Calculated properties

Q: What does MACE-MPA-0 (machine-learned potential) give for the Fe-Co-Pd-Ni compound Fe7Co3Pd3Ni (space group P4mm) (+2.4% biaxial strain in the (001) plane)?
A: The E_strain is 4.107 meV per atom and the average in-plane stress (tensile positive) is 2.190 GPa.

Task: estimate the r2SCAN result for SnSi3C4 (space group P-43m) (-3.6% uniaxial strain along [111], other dimensions held).
Answer: softest optical mode frequency at q = 0 (negative if unstable) 229.1 1/cm, direction-averaged optical dielectric constant 7.280 and n∞ (orientational average) 2.698

Task: estimate the vdW-DF result for the Ti-Nb-Ru-Al compound TiNbRu4Al2 (space group P4/mmm) (+1% biaxial strain in the (001) plane).
Answer: V/N 15 Å³ per atom

Q: What does PBE give for FeCoPtNi5 (space group P4/mmm) (+2.4% uniaxial strain along [110])?
A: The calculated energy gap is 0.0 eV.

Task: estimate the r2SCAN result for tantalum molybdenum nitride (TaMo3N4) (space group R-3m) (at 1.5 GPa).
Answer: V/N 10 Å³ per atom

Task: estimate the PBE+D3(BJ) result for HfNCl (space group R-3m) (+1.5% biaxial strain in the (0001) plane, other dimensions held).
Answer: E_strain 5.939 meV per atom and average in-plane stress (tensile positive) 3.790 GPa

Task: estimate the r2SCAN result for HfSnPtSe6 (space group P3m1) (remark: doubtful: it includes the strain energy of another functional's geometry).
Answer: ΔEf -0.8 eV per atom

Q: What does PBE give for wurtzite boron phosphide (space group P6_3mc) (-2% biaxial strain in the (0001) plane)?
A: The E_strain is 14.07 meV per atom and the average in-plane stress (tensile positive) is -9.925 GPa.

Task: estimate the PBE result for platinum nickel telluride (PtNiTe2) (space group R3m) (+0.5% biaxial strain in the (0001) plane).
Answer: density of states N(E) averaged over approximately EF ± 0.2 eV 0.528 states/eV per atom and Fermi-surface average of vF 6.866 10⁵ m/s

Q: What does PET-OMAD-S (machine-learned potential) give for titanium molybdenum nitride (TiMoN) (space group I-4m2) (remark: without LO-TO splitting)?
A: The highest Γ-point phonon frequency is 660 1/cm.

Task: estimate the PBE0@PBE result for a 2D form of WSSe (-1.5% biaxial strain in its plane).
Answer: calculated Eg (direct) 3.285 eV

Q: What does mBJ give for cadmium stannate (Cd2SnO4) (space group Pbam)?
A: The calculated energy gap is 2.3 eV.

Q: What does PBE+D3(BJ) give for hafnium molybdenum sulfide (HfMoS4) (space group P-6m2) (-1.5% biaxial strain in the (0001) plane)?
A: The V/N is 19 Å³ per atom.

Task: estimate the LDA result for cobalt ruthenium silicide (Co3RuSi8) (space group Pmmm).
Answer: ΔEf -0.5 eV per atom

Task: estimate the Stillinger-Weber (force field) result for zincblende mercury selenide (+0.75% biaxial strain in the (001) plane).
Answer: V/N 28 Å³ per atom
Measurements on unstrained HgSe (F-43m) find a volume of 28.15 Å³/atom (diffraction).

Task: estimate the Stillinger-Weber (force field) result for mercury zinc sulfide (HgZn3S4) (space group P-4m2) (+1.2% biaxial strain in the (001) plane).
Answer: V/N 21 Å³ per atom

Q: What does PBE give for GeSi2N4 (space group R3m) (+3% uniaxial strain along [0001])?
A: The V/N is 9 Å³ per atom.

Task: estimate the PBEsol result for the V-Fe compound VFe (space group Cmmm).
Answer: V/N 12 Å³ per atom
Experimentally, VFe (Pm-3m) has a volume of 12.32 Å³/atom (diffraction).

Task: estimate the PET-OMat-S (machine-learned potential) result for SnSi7 (space group P-43m) (+1.5% uniaxial strain along [110]).
Answer: V/N 22 Å³ per atom

Task: estimate the HSE06@PBE result for HZO (HfZrO4) (space group Pc).
Answer: calculated Eg (direct) 5.840 eV

Task: estimate the r2SCAN result for In3As2Sb (space group Cm) (Cm order with 50% unlike pairs).
Answer: V/N 31 Å³ per atom

Q: What does PET-OMat-S (machine-learned potential) give for Re6PbGeC2 (space group P4/mmm)?
A: The softest optical mode frequency at q = 0 (negative if unstable) is -121.4 1/cm.

Task: estimate the PBEsol result for chalcopyrite magnesium silicon phosphide.
Answer: c13 65.12 GPa, c33 78.14 GPa, c44 49.62 GPa, Poisson's ratio νH in the Hill approximation 0.315, polycrystalline P-wave velocity 7.164 km/s and transverse sound velocity vt of the polycrystalline aggregate 3.723 km/s

Task: estimate the PBE+D3(BJ) result for Sn2S3Se (space group Pm).
Answer: ΔEf -0.5 eV per atom

Task: estimate the PET-OMat-S (machine-learned potential) result for YSc2Ga2N5 (space group R-3m).
Answer: modulus of rigidity (Hill average) 67.04 GPa, Hill Young's modulus EH 178.9 GPa, c11 337.7 GPa, c12 124.5 GPa, c13 86.02 GPa and c33 353.0 GPa

Task: estimate the PBE result for hafnium titanium zirconium oxide (HfTiZr2O8) (space group I-42m).
Answer: V/N 11 Å³ per atom

Task: estimate the AM05 result for yttrium palladium borocarbide (YPd2B2C) (space group I4/mmm).
Answer: V/N 12 Å³ per atom

Q: What does MACE-MPA-0+D3(BJ) (machine-learned potential) give for SnSi5C6 (space group P3m1)?
A: The softest optical mode frequency at q = 0 (negative if unstable) is 84.69 1/cm.

Task: estimate the SCAN result for calcium cobalt arsenide (CaCo2As2) (space group I4/mmm).
Answer: density of states N(E) averaged over approximately EF ± 0.2 eV 0.433 states/eV per atom, spin polarization near EF 18.05 % and maximum spin magnetic moment on a single atom 0.818 μB
When CaCo2As2 (I4/mmm) is measured, the ordered moment is 0.37 μB (for Co, 10 K, saturation magnetisation).

Task: estimate the PET-MAD-S 1.6 (machine-learned potential) result for potassium copper tantalum selenide (KCu2TaSe4) (space group Ama2) (+1% biaxial strain in the (010) plane).
Answer: E_strain 0.850 meV per atom and average in-plane stress (tensile positive) 0.490 GPa

Task: estimate the PBE+D3(BJ) result for zinc-blende InAs (space group F-43m) (+2.25% shear strain between [001] and [110]) (remark: without LO-TO splitting).
Answer: highest Γ-point phonon frequency 212 1/cm
As measured, unstrained InAs (zinc blende, F-43m) has a highest zone-centre phonon of 218.7 cm⁻¹ (300 K, micro-Raman backscattering).

Q: What does PBE give for indium scandium oxide (In3ScO6) (space group R3) (-2% biaxial strain in the (0001) plane)?
A: The V/N is 13 Å³ per atom.